Computed values

| Crystal | Space group | Case | Functional | Remark | Result | lab value |
|---|---|---|---|---|---|---|
| GaAlS3 | Pmn21 | - | PBEsol | - | lowest zone-center optical phonon frequency (negative if imaginary) -80.29 cm^-1 | - |
| Sc2InGaO6 | Cm, no. 8 | uniaxial strain ε = -0.75% along [010] | PBE | - | strain energy 0.184 meV/atom; tension-positive uniaxial stress -0.290 GPa | - |
| Cd5HgS3Te3 | P3m1 | - | PBE | - | calculated bandgap energy 0.00 eV | - |
| ordered Sn0.5Si0.5O2 | F-43m, no. 216 | - | MACE-MPA-0 (machine-learned potential) | without LO-TO splitting | highest Γ-point phonon frequency 1032 cm^-1 | - |
| hexagonal WO3 | P6/mmm, no. 191 | - | GW (G₀W₀@PBE) | - | calculated bandgap energy 1.06 eV | WO3 (hexagonal, P6/mmm): optical gap = 3.17 eV (nanostructure, hydrothermal nanosheet film grown with 20% ethanol, UV-Vis Tauc plot) |
| Ta2NbN3 | P-6, no. 174 | biaxially strained by +2% in the (10-10) plane | LDA | doubtful: the average over energy may be far from the value at the Fermi level itself, and can even change the other way | density of states within about 0.2 eV of the Fermi energy 0.119 states/eV per atom | - |
| La2Ag4PbGa | R-3m | - | LDA | - | density of states within about 0.2 eV of the Fermi energy 0.302 states/eV per atom | - |
| CdZnO2 | Pmc21 | - | PBE+D3(BJ) | without LO-TO splitting | highest Γ-point phonon frequency 542 cm^-1 | - |
| Fe2PtCo | Pmmm, no. 47 | - | LDA | - | magnetization M 1.29 Bohr magnetons per atom | - |
| PdPt3SiGe3 | Pm, no. 6 | biaxially strained by -1.5% in the (001) plane | r²SCAN | - | lattice parameter a 5.650 Å; unit cell dimension b 3.604 Å; c lattice constant 6.221 Å; crystallographic density D_x 12.29 g/cm³; mean nearest-neighbour distance 2.459 Å; shortest Ge–X distance (X in the first shell) 2.469 Å | - |
| TaNb2Ru9 | P-3m1, no. 164 | biaxially strained by -1.6% in the (10-10) plane | PBEsol | - | density of states within about 0.4 eV of the Fermi energy 1.073 states/eV per atom; strain energy 13.90 meV/atom; average in-plane stress (tensile positive) -9.701 GPa | - |
| Cs2LiAsBr6 | P4/mmm, no. 123 | keeping the Cs2LiSbBr6 lattice | PBE | - | calculated bandgap energy 0.00 eV | - |
| Sn3S2Se4 | - | two-dimensional crystal | LDA | doubtful | ionisation energy 6.30 eV | - |
| SrPbSiGeO6 | Pmmm, no. 47 | biaxially strained by +3% in the (001) plane | PBEsol | - | strain energy 24.52 meV/atom; average in-plane stress (tensile positive) 11.85 GPa | - |
| Sn2NbMo2S10 | P-3m1 | - | LDA | - | density of states within about 0.4 eV of the Fermi energy 0.421 states/eV per atom | - |
| CsIn2FeF10 | Pmma, no. 51 | - | r²SCAN | - | maximum spin magnetic moment on a single atom 4.290 μB | - |
| Cs2Ag2TiSe4 | P42/mcm, no. 132 | - | PBEsol | - | static dielectric constant 8.8 | - |
| Ta2Nb2Mo2C3 | C2/m, no. 12 | - | PBEsol | - | shortest Mo–X distance (X in the first shell) 2.131 Å; longest Mo–neighbour distance in the first coordination sphere 2.139 Å | - |
| TaSe2 | R-3m, no. 166 | keeping the TaS2 lattice | LDA | - | density of states within about 0.2 eV of the Fermi energy 0.494 states/eV per atom; mean Fermi velocity ⟨v_F⟩ 5.945 10⁵ m/s | - |
| YCuTi2O6 | Pmn21, no. 31 | - | SevenNet-0 (machine-learned potential) | without LO-TO splitting | highest Γ-point phonon frequency 688 cm^-1 | - |
| BiTaC2 | P3m1, no. 156 | - | PBE | - | lattice parameter a 3.638 Å; c lattice constant 12.74 Å; crystallographic density D_x 9.416 g/cm³; mean nearest-neighbour distance 2.196 Å | - |
| alpha-PbF2 | Pnma, no. 62 | biaxially strained by +2.4% in the (001) plane | PBEsol | without LO-TO splitting | highest Γ-point phonon frequency 344 cm^-1 | unstrained PbF2 (Fm-3m): highest zone-centre phonon = 257 cm⁻¹ (300 K, Raman scattering) |
| CoCuGe2 | Pmn21, no. 31 | biaxially strained by +1% in the (100) plane | r²SCAN | - | density of states within about 0.2 eV of the Fermi energy 0.373 states/eV per atom | - |
| Pb2FeNbO6 | Pmm2, no. 25 | FM spin arrangement | PBE+U | - | maximum spin magnetic moment on a single atom 4.190 μB | PbFe0.5Nb0.5O3 (alloy, rhombohedral perovskite, R3): ordered moment = 0.8 μB (polycrystal, for Fe, 77 K, neutron diffraction) |
| FeCoNi2 | Pmmm, no. 47 | - | SevenNet-0 (machine-learned potential) | - | V/N 11.0 Å^3/atom | - |
| ZrTiO4 | Cmmm | +3.6% biaxial strain in the (001) plane | rigid-ion Morse (force field) | - | V/N 12.2 Å^3/atom | - |
| 2H-WSSe | - | biaxially strained by -2% in the (0001) plane | GFN1-xTB (tight binding) | doubtful | direction-averaged hole mass m_h (harmonic mean) 0.824 m_0 | - |
| Ti2SnGeO8 | Cmm2, no. 35 | keeping the Hf2SnGeO8 lattice | HSE06 | - | calculated bandgap energy 3.07 eV | - |
| K4CaNi3F12 | Cmmm, no. 65 | - | r²SCAN | - | magnetization M 0.10 Bohr magnetons per atom | - |
| LiF | - | uniaxial strain ε = -0.8% along [001] | LDA | - | m_e* 0.95 m_0 | - |
| LaYN2 | C2/m, no. 12 | - | HSE06@PBE | - | calculated bandgap energy 1.02 eV | - |
| ordered Cd0.5Hg0.5Te | P3m1, no. 156 | - | PBE | without LO-TO splitting | highest Γ-point phonon frequency 144 cm^-1 | - |